DFT results

We ran DFT (r2SCAN) on post-spinel NaRu2O4 and found that its largest atomic moment is 0.80 μB, its magnetisation is 0.00 T, its size of the spin polarisation at Fermi level is 0.00 % and its lead of parallel spins over the best other order is -10 meV per magnetic atom.
When HfSnTe4(010) surface [#36] is calculated with r²SCAN+rVV10, the ionization energy is 4.7 eV.
We ran DFT (r2SCAN) on Pd6Cd2B [#225] and found that its net magnetic moment is 0.0 μB/atom.
When Fe5Al4Si [P4/mmm] is calculated with DFT (r2SCAN), the formation energy is -0.2 eV/atom.
When AlGe [#2] is calculated with G₀W₀@r²SCAN (remark: a lower bound), the lifetime of electrons at 2 eV by G0W0 is 32.9 fs, the inelastic mean free path of electrons at 2 eV by G0W0 is 33.0 nm, the lifetime of holes at 2 eV by G0W0 is 32.9 fs and the inelastic mean free path of holes at 2 eV by G0W0 is 25.5 nm.
We ran PBEsol with the coupling to phonons on Ta4N5 [#87] and found that its Sommerfeld coefficient γ is 5.92 mJ/(mol K²).
When La3Se4 [#220] is calculated with r²SCAN, from the Fermi surface, the mean plasma frequency is 2.00 eV.
When CaHfNi2 [Fm-3m] is calculated with Meep, on r²SCAN, the wire-grid extinction ratio at 365 nm is 25.4 dB and the wire-grid transmittance at 365 nm is 65 %.
We ran DFT (r2SCAN) on Ag3SnP7 [#11] and found that its density is 4.96 g/cm³, its energy above competing phases is -16 meV/atom and its cohesive energy is 3.32 eV/atom.
When ordered SrZr0.2Ti0.8O3 [#166] is calculated with r²SCAN+rVV10, the density is 5.20 g/cm³, the energy above competing phases is 16 meV/atom and the cohesive energy is 6.66 eV/atom.
When Y3In5O12 [Ia-3d] is calculated with DFT (r2SCAN), the lattice thermal conductivity along a at 300 K by the Boltzmann equation in r2SCAN is 2.03 W/(m K), the lattice thermal conductivity along b at 300 K by the Boltzmann equation in r2SCAN is 2.03 W/(m K), the lattice thermal conductivity along c at 300 K by the Boltzmann equation in r2SCAN is 2.03 W/(m K), the free path beyond which half of the heat is carried at 300 K by the Boltzmann equation in r2SCAN is 35.6 nm, the share of the heat-carrying phonons' scattering that is by four-phonon collisions at 300 K by the Boltzmann equation in r2SCAN is 4.6 % and the lattice thermal conductivity in its best direction at 300 K by the Boltzmann equation in r2SCAN is 2.03 W/(m K).
When Hf3SnO8 [P1] is calculated with DFT (r2SCAN) (remark: without LO-TO splitting), the highest zone-center phonon frequency is 770 cm-1.
When SbO(AsO4) [P212121] is calculated with hybrid DFT (HSE06), the net magnetic moment is 0.0 μB/atom.
When ThNbSi3 [#194] is calculated with DFT (r2SCAN), the formation energy is -0.7 eV/atom.
We ran Boltzmann equation in r²SCAN+rVV10 on LiCaAs [#62] and found that its share of the lattice thermal conductivity that is tunnelling between modes at 300 K by the Boltzmann equation in r2SCAN is 3.24 %, its ratio of the best direction's lattice thermal conductivity to the worst's at 300 K by the Boltzmann equation in r2SCAN is 1.53, its lattice thermal conductivity in its worst direction at 300 K by the Boltzmann equation in r2SCAN is 4.38 W/(m K), its mean width of the phonons, as a share of their frequency, at 300 K by the Boltzmann equation in r2SCAN is 1.31 % and its mean lattice thermal conductivity in r2SCAN with dispersion forces at 300 K is 5.71 W/(m K).
When InSnSb [#62] is calculated with r²SCAN+rVV10, the formation energy is 0.1 eV/atom.
We ran DFT (r2SCAN) on Sc5Ir2Ga5(010) surface [#71] and found that its surface energy is 1.6 J/m2.
We ran DFT (r2SCAN) on gamma-trisilicon tetranitride and found that its volume is 8 Å³/atom. In the lab, Si3N4 (P63/m) shows a volume of 10.40 Å³/atom (295 K, diffraction).
When Zn3TeS2 [#43] is calculated with r²SCAN+rVV10, the formation energy is -0.8 eV/atom.
We ran DFT (r2SCAN) on lithium hexafluoroniobate (LiNbF6) [#148] and found that its density is 3.34 g/cm³, its energy above competing phases is -84 meV/atom and its cohesive energy is 5.04 eV/atom.
When PbAs3 [#12] is calculated with DFT (r2SCAN), the net magnetic moment is 0.0 μB/atom.
We ran r²SCAN+DMFT at 600 K with a fixed double counting on Mn4Fe3Al [#71] and found that its resistivity's change with a tenth of the assumed scattering rate is 4 %, its paramagnet's power factor at 600 K by DMFT is 0.0 μW/(cm K²) and its paramagnet's electronic thermal conductivity at 600 K by DMFT is 12.4 W/(m K).
We ran DFT (r2SCAN) on SrZn3O4 [#8] and found that its density is 5.32 g/cm³, its energy above competing phases is 113 meV/atom and its cohesive energy is 4.06 eV/atom.
We ran DFT (r2SCAN) on CaCu3Ga2 [Cmmm] and found that its density is 6.48 g/cm³, its energy above competing phases is 7 meV/atom, its cohesive energy is 3.53 eV/atom and its states at Fermi level is 0.38 per eV per atom.
When OsSn [P213] (temperature: 300, grain: 50, mass of: Os, mass: 101.1) is calculated with Boltzmann equation in r²SCAN, with Os's mass set to 101.1, the mean lattice thermal conductivity at 300 K by the Boltzmann equation in r2SCAN, with one element's mass changed is 4.43 W/(m K), the lattice thermal conductivity in its best direction at 300 K by the Boltzmann equation in r2SCAN, with one element's mass changed is 4.43 W/(m K), the lattice thermal conductivity in its worst direction at 300 K by the Boltzmann equation in r2SCAN, with one element's mass changed is 4.43 W/(m K), the ratio of the best direction's lattice thermal conductivity to the worst's at 300 K by the Boltzmann equation in r2SCAN, with one element's mass changed is 1.00, the mean lattice thermal conductivity with one isotope of each element at 300 K by the Boltzmann equation in r2SCAN, with one element's mass changed is 4.48 W/(m K) and the mean width of the phonons, as a share of their frequency, at 300 K by the Boltzmann equation in r2SCAN, with one element's mass changed is 1.25 %.
We ran r²SCAN+rVV10 on Sr2Bi2O2S3 [#12] (remark: with spin-orbit coupling) and found that its energy above competing phases is 46 meV/atom.
We ran DFT (r2SCAN) on Nb6GaC4 [#63] and found that its shear modulus is 138 GPa and its Young's modulus is 346 GPa.
When ordered AlSb0.5P0.5(110) surface [#122] is calculated with DFT (r2SCAN), the surface energy is 0.8 J/m2.
When zinc-blende gallium(III) nitride [#216] is calculated with G₀W₀@r²SCAN (with r²SCAN's spin-orbit coupling added), the computed least direct gap by G0W0 with spin-orbit coupling is 3.32 eV and the computed excess of the least direct gap over the band gap by G0W0 with spin-orbit coupling is 0.00 eV.
We ran DFT (r2SCAN) on Sc5Si4 [P41212] and found that its shear modulus is 62 GPa and its Young's modulus is 154 GPa.
When NaMgBO3 [#15] is calculated with hybrid DFT (HSE06), the formation energy is -2.5 eV/atom.
When NaZnGe [#44] is calculated with DFT (r2SCAN), the net magnetic moment is 0.0 μB/atom.